DFT results

r²SCAN+rVV10 predicts that TlCoS2 (#166) has a cell volume per atom of 18 Å³ per atom.

hybrid DFT (HSE06) gives VMoO5 (#129) a cell volume per atom of 15 Å³ per atom. In the lab, VMoO5 (P4/n) shows a volume of 13.30 Å³/atom (diffraction).

DFT (PBE) gives BaAg2Al2 (I4/mmm) a cell volume per atom of 24 Å³ per atom.

DFT (r2SCAN) gives RbNbO3 (Pbcm) a cell volume per atom of 18 Å³ per atom. Measurements on RbNbO3 (P-1) find a volume of 17.27 Å³/atom (diffraction).